Computed values

When Zr₃SiC (Pm3̄m, no. 221) is calculated with GGA-PBEsol, the volume is 17.4 Å³ per atom. When Ag₂RuSc₃ (P4/mmm, no. 123) is calculated with GGA-PBEsol (remark: without LO-TO splitting), the highest Γ-point phonon frequency is 292 1/cm. When Al₃CoTa₂ (R3̄m, no. 166) (+1% axial strain along [112̄0] at fixed cross-section) is calculated with GGA-PBEsol, the wavenumber of the lowest-lying optical phonon at the Brillouin zone centre (negative if imaginary) is 101.4 1/cm. We ran HSE03 on AgRb₃I₂ (Immm, no. 71) and found that its volume is 51.8 Å³ per atom. When Li (Im3̄m, no. 229) is calculated with HSE12s, the calculated band gap is 0.00 eV. When it is measured, the band gap is 0 eV (bcc, a metal, no gap). We ran HSE on ordered Cd₀.₇₅Mg₀.₂₅Se₀.₅Te₀.₅ (P3m1, no. 156) and found that its calculated Eg (direct) is 1.361 eV. When MgZn3Te4 (P-43m) (+1.5% biaxial strain in the (110) plane) is calculated with HSE, the calculated Eg (direct) is 2.128 eV. As measured, unstrained MgZn3Te4 (alloy, F-43m) has a band gap of 2.4 eV (UV-vis-NIR transmittance). We ran GGA-PBEsol on HgNi₇ (Fm3̄m, no. 225) and found that its heat of formation is 0.14 eV per atom. When half-Heusler IrNbGe is calculated with PBEsol+DMFT, the long-time d-shell moment in the paramagnet (maximum over sites) is 0.000 Bohr magnetons and the largest instantaneous d-electron local moment is 1.682 Bohr magnetons. We ran GGA-PBEsol on ZrAsSe (C2/m, no. 12) and found that its volume is 19.9 Å³ per atom. We ran GGA-PBEsol on Co₈Ru (I4/mmm, no. 139) (remark: doubtful: two programs disagree under PBEsol) and found that its DOS near EF (about ±0.2 eV) is 1.485 states/eV per atom and its degree of spin polarisation around EF is -29.09 %. We ran GGA-PBEsol on SnZnAg₂ (Cmmm, no. 65) and found that its DOS near EF (about ±0.2 eV) is 0.323 states/eV per atom, its arithmetic mean of the Voigt and Reuss shear moduli is 12.03 GPa, its Hill-averaged Young's modulus is 34.50 GPa, its νH is 0.434, its longitudinal sound velocity vl (polycrystalline) is 3.354 km/s and its transverse acoustic velocity vT in polycrystalline form is 1.148 km/s. We ran HSEsol on AlIrRuTa (Pmmm, no. 47) and found that its volume is 14.4 Å³ per atom. We ran PET-OMAD-S (machine-learned potential) on Ir₅Re (Cmmm, no. 65) (+1.5% equibiaxial strain in (001)) and found that its strain energy is 12.66 meV atom⁻¹ and its mean in-plane stress σ∥ (positive = tensile) is 9.244 GPa. We ran PET-OMat-S (machine-learned potential) on NbSc₂SiO₇ (Cm, no. 8) and found that its B0 is 121 GPa. We ran HSE on AlNiY (P6̄2m, no. 189) (remark: doubtful: it includes the strain energy of another functional's geometry) and found that its heat of formation is -0.64 eV per atom. When ordered Sc₀.₂Ga₀.₄Al₀.₄N (R3m, no. 160) (-0.5% equibiaxial strain in (0001)) is calculated with r²SCAN, the strain energy is 0.770 meV atom⁻¹ and the mean in-plane stress σ∥ (positive = tensile) is -2.150 GPa. When GeSi₂ (P3m1, no. 156) (uniaxial strain ε = -1.2% along [0001]) is calculated with GFN1-xTB (tight binding), the calculated Eg (direct) is 1.014 eV. When SnCo₂Sc₃ (P4/mmm, no. 123) is calculated with LDA, the magnetic moment per atom is 0.00 μ_B/atom. When SnNiNb (F4̄3m, no. 216) is calculated with HSE, the volume is 17.5 Å³ per atom. When VMnInCl₆ (P312, no. 149) is calculated with r²SCAN (remark: without LO-TO splitting), the highest Γ-point phonon frequency is 273 1/cm. We ran GGA-PBEsol on CdAlSbSe (R3m) and found that its elastic constant C13 is 32.05 GPa, its elastic constant C33 is 95.41 GPa, its elastic constant C44 is 19.10 GPa, its νH is 0.312, its longitudinal sound velocity vl (polycrystalline) is 4.060 km/s and its transverse acoustic velocity vT in polycrystalline form is 2.124 km/s. We ran GGA-PBEsol on CoZn₃N (P4/mmm, no. 123) (uniaxial strain ε = +2% along [001]) and found that its volume is 12.3 Å³ per atom. When ZrSe₂ (Cmc2₁, no. 36) is calculated with rVV10, the ω_max(Γ) of the simulation cell is 245.0 1/cm.